First-principles data

LDA run on MgZn4S5 [R3m], (11-20) surface, 3.9 Å film (remark: doubtful: it includes the strain energy of another functional's geometry) finished: surface energy = 0.61 J/m2
rev-vdW-DF2 run on ScZr2C3 [I4/mmm], (001) surface, 13.8 Å film (remark: doubtful: it includes the strain energy of another functional's geometry) finished: surface energy = 1.93 J/m2
PBEsol run on B1 hafnium carbide(110), 6.5 Å film (remark: doubtful: it includes the strain energy of another functional's geometry) finished: surface energy = 3.86 J/m2; vs experiment: HfC (phase not stated): mean surface energy 2.13 J/m² (1723 K, multiphase equilibrium)
LDA run on rhombohedral FeNiAs4(11-20) [#166], 8.2 Å film (remark: doubtful: it includes the strain energy of another functional's geometry) finished: surface energy = 0.94 J/m2
PBE run on CrB-type nickel monoboride(001), 7.4 Å film (remark: doubtful: it includes the strain energy of another functional's geometry) finished: surface energy = 2.60 J/m2
PBE+D3 run on corundum-type gallium oxide(0001), 6.7 Å film (remark: doubtful: it includes the strain energy of another functional's geometry) finished: surface energy = 1.28 J/m2
PBEsol run on orthorhombic CoNiSi2(100) [#31], 7.8 Å film finished: surface energy = 2.34 J/m2
PBE run on orthorhombic SrCO3 (strontium carbonate) [#62], (110) surface plane, 5.6 Å film finished: surface energy = 0.48 J/m2
PBE run on Pt (platinum), (110) surface plane, 4.2 Å film finished: surface energy = 1.97 J/m2; vs experiment: Pt (Fm-3m): mean surface energy 2.49 J/m² (by extrapolating the liquid's surface tension to 0 K)
r2SCAN run on Cu2O [Pn-3m], (111) surface, 7.3 Å film finished: surface energy = 0.99 J/m2
PET-MAD-S 1.6+D3(BJ) (machine-learned potential) run on zinc-blende mercury selenide(110) [#216], 8.7 Å film finished: surface energy = 0.31 J/m2
PET-OMat-S (machine-learned potential) run on monoclinic Ti2CN(010) [#12], 6.0 Å film finished: surface energy = 3.00 J/m2
r2SCAN run on Ta2W2Mo3 [C2/m], (110) surface, 4.4 Å film finished: surface energy = 3.25 J/m2
PBE run on trigonal Rb2SnF6 (rubidium hexafluorostannate) [#164], (10-10) surface plane, 21.4 Å film finished: surface energy = 0.16 J/m2
LDA run on orthorhombic TiMo2(001) [#69], 13.1 Å film (remark: doubtful: it includes the strain energy of another functional's geometry) finished: surface energy = 3.13 J/m2
LDA run on orthorhombic ordered W0.25Mo0.75(010) [#71], 8.9 Å film (remark: doubtful: it includes the strain energy of another functional's geometry) finished: surface energy = 3.32 J/m2
PET-OMat-S (machine-learned potential) run on cubic IrSi2(111) [#225], 9.8 Å film finished: surface energy = 0.96 J/m2
PBE run on rhombohedral K4ZnP2(11-20) [#166], 14.1 Å film finished: surface energy = 0.30 J/m2
LDA run on monoclinic Ru2Rh(001) [#15], 10.6 Å film finished: surface energy = 3.02 J/m2
CHGNet 0.3.0 (machine-learned potential) run on orthorhombic LaTaO4 (lanthanum tantalate) [#36], (010) surface plane, 7.3 Å film finished: surface energy = 0.58 J/m2
PBEsol run on rhombohedral perovskite lanthanum gallate(11-20), 8.3 Å film finished: surface energy = 1.08 J/m2
PET-OMat-S (machine-learned potential) run on B20 cobalt monogermanide(001), 4.6 Å film finished: surface energy = 1.24 J/m2
rVV10 run on trigonal TiMoN2(10-10) [#164], 7.3 Å film (remark: doubtful: it includes the strain energy of another functional's geometry) finished: surface energy = 2.33 J/m2
rVV10 run on tetragonal InGa2As3(100) [#119], 6.2 Å film finished: surface energy = 0.70 J/m2